First-principles data

Task: estimate the DFT (PBE) result for W$_2$PtSe$_2$Te$_4$ (P3m1) (at the lattice parameters of Cr$_2$PtSe$_2$Te$_4$).
Answer: theoretical band gap 0.00 eV

Task: estimate the DFT (PBEsol) result for ZrVN$_2$ (P4/mmm) (+2.25% [110] uniaxial strain, lateral dimensions fixed).
Answer: density of states within about 0.2 eV of the Fermi level 0.759 states/eV per atom, mean Fermi velocity 3.996 10⁵ m/s, spin polarisation near the Fermi level 39.87 %, largest spin moment on one atom 0.883 μB, energy relative to the unstrained cell 8.258 meV/atom and uniaxial stress, positive in tension 10.95 GPa

Task: estimate the DFT (PBE) result for GaB$_4$N$_3$P$_2$ (R3m) (remark: doubtful: it includes the strain energy of another functional's geometry).
Answer: formation energy -0.33 eV per atom

Q: What does DFT (PBEsol) give for TiNbO4 (Cmmm)?
A: The lattice constant a is 6.621 Å, the lattice constant b is 6.759 Å, the lattice constant c is 2.952 Å, the density is 5.148 g/cm³, the mean distance to the nearest neighbour is 1.980 Å and the shortest distance from Nb to its first shell of neighbours is 2.010 Å.

Task: estimate the HSE06@PBE result for a nanosheet of ordered Mo$_{0.75}$W$_{0.25}$S$_2$ (in-plane ε$_{xx}$ = ε$_{yy}$ = +1.6%).
Answer: theoretical smallest direct gap 1.991 eV

Q: What does DFT (PBEsol) give for Ag2MgHgAs2S6 (P1)?
A: The theoretical smallest direct gap is 1.313 eV.

Q: What does GW (G₀W₀@PBE) give for Na$_2$S (P4$_2$/mnm) (remark: doubtful: the k-mesh, or the interpolation on it, may be too coarse)?
A: The theoretical smallest direct gap is 2.731 eV.

Q: What does DFT (r2SCAN) give for Cu$_4$InBi (P$\bar{6}$m2) (at 12 GPa)?
A: The change in volume is -10.23 %.

Task: estimate the HSEsol result for TiGeO4 (Cmmm).
Answer: theoretical smallest direct gap 2.793 eV

Task: estimate the revPBE result for cubic BaTiO$_3$ (Pm$\bar{3}$m) (under uniaxial strain of -2% in the [001] direction) (remark: doubtful).
Answer: hole mass (harmonic mean over directions) 1.114 m_e

Q: What does DFT (PBEsol) give for Fe$_3$NiB$_2$ (Fmm2) ([001], [100] shear strain component = +3.38%)?
A: The mean distance to the nearest neighbour is 2.114 Å, the shortest distance from Ni to its first shell of neighbours is 2.127 Å and the longest distance from Ni to its first shell of neighbours is 2.699 Å.

Q: What does rigid-ion Morse (force field) give for MgZnO2 (R-3m)?
A: The energy relative to the Pc structure is -94.73 meV/atom.

Q: What does PET-OMat-S (machine-learned potential) give for ZrTa2Si6 (C222)?
A: The bulk modulus is 161 GPa.

Task: estimate the DFT (PBE) result for Zr6TaNi6B8 (P6/m).
Answer: formation energy -0.66 eV per atom

Q: What does DFT (PBEsol) give for CuPt-ordered In2PAs (R3m) (+2% biaxial strain in the (0001) plane)?
A: The lattice constant a is 4.308 Å, the lattice constant c is 20.44 Å, the density is 5.088 g/cm³, the mean distance to the nearest neighbour is 2.583 Å, the shortest distance from In to its first shell of neighbours is 2.550 Å and the longest distance from In to its first shell of neighbours is 2.634 Å.

Q: What does LAK give for BaSrMgTeO$_6$ (F$\bar{4}$3m)?
A: The theoretical smallest direct gap is 2.891 eV.

Task: estimate the DFT (PBE) result for HgZn2In (F-43m).
Answer: volume 21.8 Å³ per atom

Q: What does SevenNet-0 (machine-learned potential) give for ordered InGa$_{0.5}$Al$_{0.5}$O$_3$ (R3) (ε$_{biax}$ = +3% in the (0001) plane)?
A: The energy relative to the unstrained cell is 20.86 meV/atom and the mean in-plane stress, positive in tension is 9.659 GPa.

Task: estimate the DFT (PBE) result for a nanosheet of Bi$_2$SeTe$_2$.
Answer: electron affinity 4.48 eV

Q: What does GFN1-xTB (tight binding) give for ordered WS$_{1.5}$Se$_{0.5}$ (Cm) (at 3 GPa)?
A: The hole mass (harmonic mean over directions) is 0.530 m_e.

Task: estimate the r2SCAN+D3(BJ)-ATM result for K$_2$S$_3$ (Cmc2$_1$) (ε$_{biax}$ = -1.5% in the (001) plane).
Answer: energy relative to the unstrained cell 1.691 meV/atom and mean in-plane stress, positive in tension -0.681 GPa

Task: estimate the DFT (PBEsol) result for VS$_2$ (Imma).
Answer: net magnetic moment 0.33 μB per atom

Task: estimate the PBE0@PBE result for ordered Ge$_{0.75}$Si$_{0.25}$O$_2$ (R$\bar{3}$).
Answer: theoretical smallest direct gap 4.045 eV

Task: estimate the PBE+D3(BJ) result for SnZnO$_2$ (Pm) (remark: doubtful: the gap is so narrow that the bands may be inverted).
Answer: mean electron effective mass 0.34 electron masses

Q: What does MACE-MPA-0+D3(BJ) (machine-learned potential) give for cubic InN?
A: The volume is 15.8 Å³ per atom.
In experiments on InN (P63mc), the volume is 15.39 Å³/atom (diffraction).

Q: What does GFN1-xTB (tight binding) give for B3 BeSe?
A: The volume is 17.0 Å³ per atom.

Task: estimate the SevenNet-l3i5 (machine-learned potential) result for TaNbSe$_5$ (I4mm).
Answer: formation energy -0.30 eV per atom

Task: estimate the revPBE+D3(BJ) result for dhcp Al (initial symmetry P63/mmc).
Answer: theoretical band gap 0.00 eV
When Al (phase not stated) is measured, the band gap is 0 eV (a metal, no gap).

Task: estimate the DFT (r2SCAN) result for Al$_2$GeSiO$_7$ (Cm).
Answer: mean electron effective mass 0.46 electron masses

Q: What does DFT (PBE) give for a nanosheet of ordered W$_{0.5}$Mo$_{0.5}$Se$_2$ (+1.5% in-plane uniaxial strain perpendicular to the shortest lattice vector) (remark: without LO-TO splitting)?
A: The highest zone-center phonon frequency is 331 cm⁻¹.

Q: What does DFT (PBE) give for In$_3$Ga$_2$BN$_6$ (P3m1) (at 2.5 GPa)?
A: The change in volume is -1.673 %.

Task: estimate the DFT (PBEsol) result for half-Heusler ZrNiSn (F$\bar{4}$3m) (under biaxial strain of +2% in the (001) plane, other dimensions fixed).
Answer: lowest optical phonon at the zone centre (negative if imaginary) 180.6 cm⁻¹